Bi2O2Se (space group #139), -0.8% biaxial strain in the (110) plane; SevenNet-0 (machine-learned potential); energy relative to the unstrained cell: 1.099 meV/atom; mean in-plane stress, positive in tension: -1.165 GPa
MnNi3O4 (manganese nickel oxide) (space group #10), -1% biaxial strain in the (001) plane; SevenNet-l3i5 (machine-learned potential); volume: 9.8 Å³/atom
CuGaSe2 (copper gallium selenide) (space group #194), -3% biaxial strain in the (0001) plane; MACE-MPA-0 (machine-learned potential); volume: 22.3 Å³/atom [experiment: unstrained CuGaSe2 (I-42d): volume 21.76 Å³/atom (293 K, diffraction)]
TaReS2Te2 (space group P3m1); rev-vdW-DF2; density of states within about 0.2 eV of the Fermi level: 0.877 states/eV per atom
AlZrTaC3 (aluminum zirconium tantalum carbide) (space group #12); DFT-LDA; density of states within about 0.4 eV of the Fermi level: 0.225 states/eV per atom
InGa2AlO6 (space group Cm), -1.6% biaxial strain in the (001) plane; HSE06@PBE; calculated smallest direct gap: 4.233 eV
YScAlN3 (yttrium scandium aluminum nitride) (space group #156); PET-MAD-S 1.6+D3(BJ) (machine-learned potential); formation energy: -1.82 eV/atom
ZrNbW2N4 (zirconium niobium tungsten nitride) (space group #25), -1.5% biaxial strain in the (001) plane; r2SCAN meta-GGA (remark: doubtful); energy relative to the unstrained cell: 10.58 meV/atom
Fe4B3 (iron boride) (space group #15); PET-OMat-S (machine-learned potential); formation energy: -0.31 eV/atom
hexagonal Ge2Sb2Te5, -2.4% biaxial strain in the (0001) plane, other dimensions held; rVV10; lowest optical phonon at the zone centre (negative if imaginary): -27.06 cm⁻¹
SnSi4C5 (space group #160); MACE-MPA-0 (machine-learned potential); volume: 11.6 Å³/atom
ScInAl2N4 (scandium indium aluminum nitride) (space group #82), -1% biaxial strain in the (001) plane; DFT (PBEsol); volume: 12.4 Å³/atom